First-principles data

compound & symmetry & case & method & remark & result & experiment \\
\hline
Ti$_{4}$Ni$_{5}$Sb$_{5}$ & I$\bar{4}$ & (210) face, nonmagnetic calculation & r2SCAN & - & surface energy σ 1.52 J/m2 & - \\
ZnSn$_{3}$O$_{7}$ & P6$_{3}$ & - & HSE06 & - & computed band gap E$_{g}$ 2.94 eV & - \\
HfPt$_{5}$Si & P4/mmm & V$_{Pt}$[0] & r2SCAN & - & total magnetic moment change ΔM upon vacancy formation 0.00 μB & - \\
Zn$_{4}$Mn$_{3}$Fe$_{4}$O$_{16}$ & Cm & - & r²SCAN+U & - & site magnetic moment (max.) 3.97 μB; μ_0M_s 0.00 T; ferromagnetic stabilization energy relative to the lowest competing magnetic order -11 meV per magnetic atom & - \\
Na7AgTe4 & P42/nmc & - & r²SCAN+rVV10 & - & total magnetic moment per atom 0.00 μB per atom & - \\
YScZrPbB$_{3}$N & P$\bar{6}$m2 & - & r2SCAN & - & crystallographic density D$_{x}$ 7.02 g/cm^3; energy above the convex hull of competing phases 149 meV per atom; cohesive energy E$_{c}$ 6.04 eV/atom; N(E$_{F}$) 0.24 per eV per atom & - \\
K3NaCaCl6 & R-3c & - & r2SCAN & - & volume 28.1 Å3/atom & - \\
Bi$_{4}$AlGe$_{4}$O$_{14}$(AsO$_{4}$) & P$\bar{1}$ & - & HSE06 & - & formation enthalpy -1.58 eV/atom & - \\
Rb4InHf3SbO12 & P3m1 & - & PBEsol & - & bulk modulus 145 GPa & - \\
TlInF$_{4}$ & Pbcm & - & r2SCAN & - & volume 17.1 Å3/atom & - \\
IrIn2 & Fddd & - & r2SCAN & - & formation enthalpy -0.25 eV/atom & - \\
Li$_{2}$MgGa$_{4}$Te$_{8}$ & P1 & ($\bar{2}$11) face & r2SCAN & - & surface energy σ 0.36 J/m2 & - \\
MgGa$_{2}$SiN$_{4}$ & I$\bar{4}$2m & - & r2SCAN & - & elastic shear modulus 111 GPa; elastic modulus (E) 280 GPa & - \\
ThMo6S8 & R-3 & (11-20) surface & RPBE & - & CO adsorption energy using the revised PBE functional of Hammer, Hansen and Nørskov -0.99 eV & - \\
Ga24NbB7N32 & P1 & - & HSE06 & - & total magnetic moment per atom 0.00 μB per atom & - \\
Gd5Ru2O12 & C2/m & - & HSE06 & - & computed min. direct gap 2.11 eV & - \\
Cu$_{2}$BeGeS$_{4}$ & I$\bar{4}$ & - & r2SCAN & - & elastic shear modulus 45 GPa; elastic modulus (E) 117 GPa & - \\
Ag$_{2}$Cd$_{2}$InV$_{3}$O$_{12}$ & Cc & (110) face & r2SCAN & may be polar & surface energy σ 0.76 J/m2 & - \\
ZrNbO$_{4}$ & C2/m & V$_{Zr}$[0], under zirconium-rich conditions & r2SCAN & - & defect formation enthalpy ΔH$_{f}$ 4.40 eV & - \\
Dy2O3 & Ia-3 & (111) surface & r2SCAN & - & surface energy σ 1.10 J/m2 & - \\
skutterudite Sn3Ir2Te3 & R-3 & (31-42) surface & r²SCAN+rVV10 & - & surface energy σ 1.18 J/m2 & - \\
SrTiN$_{2}$ & P4/nmm & - & r2SCAN & - & bulk modulus 131 GPa & - \\
CaLaPTe & R3m & (11$\bar{2}$0) face & r2SCAN & on (11−20), next to Ca, La and P & r²SCAN co-adsorption energy of adjacent H$_{2}$ fragments -0.57 eV & - \\
SnWO$_{4}$ & P2$_{1}$/c & - & r2SCAN & with spin-orbit coupling & energy above the convex hull of competing phases 31 meV per atom & - \\
Mg5Sc2O8 & Immm & (001) surface & r2SCAN & - & surface energy σ 0.96 J/m2 & - \\
ReGe$_{2}$ & C2/m & - & LDA & - & elastic shear modulus 107 GPa; elastic modulus (E) 269 GPa & - \\
Ti$_{2}$VMo$_{3}$Os & Pnma & - & r2SCAN & - & elastic shear modulus 82 GPa; elastic modulus (E) 221 GPa & - \\
MgAl2Se4 & R-3m & - & HSE06+D3 & - & volume 22.9 Å3/atom & - \\
CaSiTe$_{3}$ & R$\bar{3}$ & (10$\bar{1}$4) face & r²SCAN+rVV10 & - & surface energy σ 0.23 J/m2 & - \\
Cu$_{2}$BeSiO$_{4}$ & I$\bar{4}$2m & (110) face & r²SCAN+rVV10 & - & surface energy σ 0.76 J/m2 & - \\
RbReO$_{4}$ & Pbcn & - & r²SCAN+rVV10 & - & formation enthalpy -2.03 eV/atom & RbReO4 (I41/a): formation enthalpy = -1108 kJ/mol \\
CuMg(SO$_{4}$)F & P$\bar{1}$ & - & r2SCAN & - & formation enthalpy -1.90 eV/atom & - \\